Computed values

compound; space group; case; observed; functional; remark; result
SnAu2Sb; R-3m; under biaxial strain of +1.5% in the (11-20) plane, other dimensions fixed; -; r²SCAN+rVV10; -; "average DOS within approximately ±0.2 eV of the Fermi level 0.455 states/eV per atom; mean magnitude of the group velocity on the Fermi surface 10.21 10⁵ m/s; energy difference ΔE with respect to the unstrained lattice 5.971 meV atom⁻¹; direction-averaged in-plane stress σip (positive for tension) 2.681 GPa"
Ti2MgC; R3m; -; -; hybrid DFT (HSE06); -; volume 15 A^3/atom
ZnCdMg2O4; P3m1; -; -; B1WC; -; calculated minimum direct band gap 2.269 eV
Sn3SiGe4; Cm; under uniaxial strain of +3% in the [001] direction, other dimensions fixed; -; DFT (PBEsol); without LO-TO splitting; highest Γ-point phonon frequency 322 cm^-1
GaAl4N5; I4/m; at 16 GPa; -; DFT (r2SCAN); without LO-TO splitting; highest Γ-point phonon frequency 770 cm^-1
Cu2CdSrAs2; P-3m1; -; -; DFT (r2SCAN); -; K0 72 GPa
KLu2NbO6; C2/m; -; -; r²SCAN+D3(BJ); doubtful; electron band mass 3.01 m_e
IrTaSi; F-43m; -1.5% biaxial strain parallel to (001); -; DFT (PBEsol); -; "lowest ω_opt(Γ) (< 0 if imaginary) 203.8 cm^-1; direction-averaged lattice contribution to the thermal conductivity at room temperature 50.73 W/(m·K); lattice thermal conductivity perpendicular to the c axis at room temperature 51.06 W/(m·K); c-axis lattice thermal conductivity at room temperature 50.07 W/(m·K); Tr(κL)/3 at room temperature with zero isotopic mass variance 51.35 W/(m·K)"
CdCaK2P2; P-4m2; -; -; PET-OMat-S (machine-learned potential); -; "lowest ω_opt(Γ) (< 0 if imaginary) 74.86 cm^-1; direction-averaged lattice contribution to the thermal conductivity at room temperature 1.471 W/(m·K); lattice thermal conductivity perpendicular to the c axis at room temperature 1.724 W/(m·K); c-axis lattice thermal conductivity at room temperature 0.963 W/(m·K); Tr(κL)/3 at room temperature with zero isotopic mass variance 1.482 W/(m·K)"
CuNiCo; P3m1; -; -; optB88-vdW; -; volume 11 A^3/atom
Sn2Sb2Se5; Cm; -; -; DFT (PBEsol); -; calculated band gap 0.0 eV
AlSc3N4; R-3m; -; -; PBEsol on HSE06 bands with spin–orbit coupling; -; "electron mobility averaged over all directions at room temperature 716.4 cm²/(V s); electron mobility perpendicular to the c axis at room temperature 738.5 cm²/(V s); μe,∥c (300 K) 672.3 cm²/(V s); average electron mobility in the strained plane at room temperature 738.5 cm²/(V s); electron drift mobility at room temperature, perpendicular to the strain plane 672.3 cm²/(V s); hole mobility at room temperature averaged over x, y and z 427.4 cm²/(V s)"
SnLiKS2; C2/m; -; -; PET-OMAD-S (machine-learned potential); -; volume 26 A^3/atom
SrHN; Cmcm; -; -; DFT (PBEsol); doubtful; "ε∞ (isotropic average) 4.508; long-wavelength index of refraction (isotropic average) 2.123"
Cu2LiSi; Fm-3m; -; volume = 12.04 Å³/atom (diffraction); HSE12s+SOC; -; volume 12 A^3/atom
MgCaRb2As2; P-4m2; -; -; DFT (r2SCAN); doubtful; reciprocal of the direction-averaged inverse hole effective mass 1.790 m_e
SnMgS2; P63mc; -; -; rVV10; -; K0 40 GPa
aluminum orthovanadate (AlVO4); F-43m; -1% biaxial strain parallel to (001); -; hybrid DFT (HSE06); without LO-TO splitting; highest Γ-point phonon frequency 1086 cm^-1
Li2SiTe3; Cc; -; -; SevenNet-l3i5 (machine-learned potential); without LO-TO splitting; highest Γ-point phonon frequency 394 cm^-1
AuK5Sb2; R-3m; -; -; MACE-MPA-0+D3(BJ) (machine-learned potential); -; volume 35 A^3/atom
Pd6Te3Se; R3; -; -; DFT (r2SCAN); -; volume 21 A^3/atom
SnZn2SiAs4; I-42m; -; -; mTASK; -; calculated band gap 0.8 eV
Cu2CdSiSe4; Pmn21; -; -; PET-OMat-S (machine-learned potential); without LO-TO splitting; highest Γ-point phonon frequency 391 cm^-1
Pd5YGe; P4/mmm; -; -; DFT (PBEsol); -; "elastic stiffness constant C33 236.7 GPa; elastic stiffness constant C44 63.30 GPa; ν_VRH 0.326; isotropic aggregate VP 4.867 km s⁻¹; isotropic aggregate VS 2.474 km s⁻¹; θD^el 324.9 K"